Computed values

DFT-PBEsol gives Rb5Li6B11O22 (space group C2) a lattice constant a of 11.663 Å, a lattice constant b of 7.138 Å, a lattice constant c of 13.759 Å and a cell angle β of 107.43 degrees.
revPBE+D3 gives FeTe₂O₅Br (space group P2₁/c, no. 14) (remark: D3 may have made this false) a lattice constant a of 13.315 Å, a lattice constant b of 6.634 Å, a lattice constant c of 14.314 Å and a cell angle β of 107.92 degrees.
RPBE gives cubic Laves phase HfZn₂ a lattice constant a of 7.426 Å. As measured, it has a = 7.32 Å (experimental value quoted from Drašner and Blažina).
BEEF-vdW predicts that Cs2NaBiCl6 (space group Fm-3m) has a lattice constant a of 11.137 Å. In the lab, it shows a = 10.843 Å (298 K, diffraction).
HSE06+D3 gives HfAu₂ (space group I4/mmm, no. 139) a lattice constant a of 3.495 Å and a lattice constant c of 8.642 Å. In experiments on it, a = 3.52 Å (MoSi2 type).
r2SCAN+rVV10 gives UB₄ (space group P4/mbm, no. 127) a lattice constant a of 7.081 Å and a lattice constant c of 4.002 Å. Measurements on UB4 (P4/mbm) find a = 7.075, c = 3.979 Å (UB4 type, X-ray diffraction).
DFT-PBE gives monoclinic ThC₂ a lattice constant a of 6.724 Å, a lattice constant b of 4.256 Å, a lattice constant c of 6.736 Å and a cell angle β of 103.57 degrees. When it is measured, a = 6.691, b = 4.231, c = 6.744 Å (monoclinic C2/c, powder, on the paper's own axes).
r2SCAN+rVV10 predicts that Ba₂YInSe₅ (space group Cmc2₁, no. 36) has a lattice constant a of 4.270 Å, a lattice constant b of 18.811 Å and a lattice constant c of 13.322 Å. When it is measured, a = 4.252, b = 18.74, c = 13.271 Å (153 K, diffraction, on the paper's own axes).
r2SCAN+D3 gives Ni₂TiAl (space group Fm-3m, no. 225) a lattice constant a of 5.814 Å. In experiments on it, a = 5.865 Å (L2_1).
LAK predicts that Fe2CoGa (space group F-43m) has a lattice constant a of 5.872 Å.
rev-vdW-DF2 gives CaNb₂O₆ (space group Pbcn, no. 60) a lattice constant a of 15.006 Å, a lattice constant b of 5.786 Å and a lattice constant c of 5.226 Å. When it is measured, a = 14.986, b = 5.748, c = 5.225 Å (powder, X-ray diffraction, on the paper's own axes).
RPBE gives Pb2(VO)3(SeO3)5 (space group Pnma) (remark: it relaxed far from the starting structure) a lattice constant a of 18.594 Å, a lattice constant b of 11.047 Å and a lattice constant c of 9.312 Å. As measured, Pb2(VO)3(SeO3)5 (Pnma) has a = 17.013, b = 10.71, c = 9.059 Å (293 K, diffraction, on the paper's own axes).
AM05 predicts that Ba₂GdInSe₅ (space group Cmc2₁, no. 36) has a lattice constant a of 4.272 Å, a lattice constant b of 18.867 Å and a lattice constant c of 13.249 Å. When it is measured, a = 4.269, b = 18.79, c = 13.269 Å (153 K, diffraction, on the paper's own axes).
DFT-r2SCAN gives hexagonal VB₂ a lattice constant a of 2.985 Å and a lattice constant c of 3.014 Å. In experiments on it, a = 3.006, c = 3.056 Å.
MS2 gives orthorhombic perovskite LaGaO₃ a lattice constant a of 5.500 Å, a lattice constant b of 7.785 Å and a lattice constant c of 5.508 Å. Experimentally, it has a = 5.492 Å (295 K, diffraction, on the paper's own axes).
rVV10 predicts that CuAl2O4 (space group Fd-3m) has a lattice constant a of 8.189 Å. Experimentally, CuAl2O4 (Fd-3m) has a = 8.064 Å (spinel).